Formula  Space group  Theory  G [GPa]  Modulus of elasticity [GPa]  observed
Th2AsON  No. 156  DFT (r2SCAN)  74  188  -
Li4Cu3Mn3Sn2O16  No. 8  DFT (r2SCAN)  69  180  -
CuAu-ordered CuInSe2  -  r2SCAN+rVV10  23  61  CuInSe2 (I-42d): shear modulus 21.81 GPa (polycrystal, 295 K, from pulse-echo speeds of sound); CuInSe2 (chalcopyrite, I-42d): Young's modulus 68.8 GPa (ultrasound)
LuIrBr  No. 164  r2SCAN+rVV10  18  48  -